ST12 germanium (+1.5% uniaxial strain along [110]) was studied in DFT (PBE), where its average volume per atom equals 21.8 Å³/atom. In the lab, unstrained Ge (P43212) shows a volume of 20.45 Å³/atom (diffraction).
Within rigid-ion Morse (force field), Nd2NiO4 (I4/mmm) is found to have an average volume per atom of 14.1 Å³/atom. In the lab, it shows a volume of 12.96 Å³/atom (diffraction).
antiperovskite Y3TlC (Pm-3m, No. 221) was studied in DFT (PBEsol), where its average volume per atom equals 23.0 Å³/atom.
Within MACE-MPA-0 (machine-learned potential), trigonal WMoAl10 (P312, No. 149) (-1% biaxial strain in the (0001) plane) is found to have an average volume per atom of 14.9 Å³/atom.